DFT results

| crystal | symmetry | case | method | remark | computed bandgap [eV] | experiment |
|---|---|---|---|---|---|---|
| cadmium carbodiimide | I-42d | -1.5% (100) biaxial strain | HSE | - | 3.80 | - |
| Au2Ba | P6/mmm | cell parameters taken from BaCu2 | r²SCAN | - | 0.00 | - |
| 3R-WS2 | R3m | -0.5% uniaxial strain along [11-20] | r²SCAN+rVV10 | - | 1.18 | unstrained WS2 (3R, R3m): optical gap = 2.07 eV |
| CaSrS2O8 | R-3 | - | RS-DDH | - | 10.08 | - |
| InScSe2 | P6_3/mmc | -2% (0001) biaxial strain | r²SCAN | - | 0.37 | - |
| ScAgO2 | P6_3/mmc | - | HSE | - | 3.61 | ScAgO2 (R-3m): optical gap = 3.8 eV (powder, diffuse reflectance) |
| Sn2ZrS4Se2 | P3m1 | P = 2 GPa | HSE06+D3(BJ) | - | 1.03 | - |
| NbVF6 | I4/mmm | -0.5% uniaxial strain along [110] | HSE | doubtful | 2.20 | - |
| wurtzite zinc telluride | - | +2.4% equibiaxial strain in (10-10), other strain components zero | HSE | - | 1.94 | ZnTe (P63mc): band gap = 2.3 eV (nanostructure, micro-photoluminescence of single nanowires at room temperature) |
| AgCuRbFrTe2 | C2/m | - | GGA-PBEsol | - | 0.35 | - |
| zinc-blende CdSe | F-43m | -1.5% biaxial strain in the (111) plane | mTASK | - | 2.15 | unstrained CdSe (zincblende, F-43m): band gap = 1.7 eV (300 K) |
| Cd3ZnBa2O6 | C2 | - | HSE | - | 1.90 | - |
| BaSeSO6 | R3 | -0.8% (0001) biaxial strain | HSE12s | - | 5.79 | - |
| potassium metagallate | P-3m1 | - | MGGAC | - | 4.52 | - |
| Tl2Sc2SSe3 | P3m1 | - | GGA-PBEsol | - | 0.49 | - |
| Al3Ni2Ti | P-3m1 | - | LDA | - | 0.00 | - |
| AlZn2AgSe4 | I-42m | - | DD-r²SCANH+SOC | - | 2.55 | - |
| Ca4Ba2P2SbAs | I4mm | - | LDA | - | 1.56 | - |
| RuMgO4F | C2/m | - | HISS | doubtful | 2.06 | - |
| HgBaF4 | P4/mmm | - | HSE | - | 4.14 | - |
| ScSbSe | P4/nmm | - | r²SCAN | - | 0.00 | - |
| InNaCs2I4 | P2/m | - | HSE | - | 3.42 | - |
| Al6TeO12 | R-3 | - | evGW0@PBEsol | - | 6.42 | - |
| Zn4MgSe3Te2 | Cm | -2% (001) biaxial strain | HSE12s | - | 2.31 | - |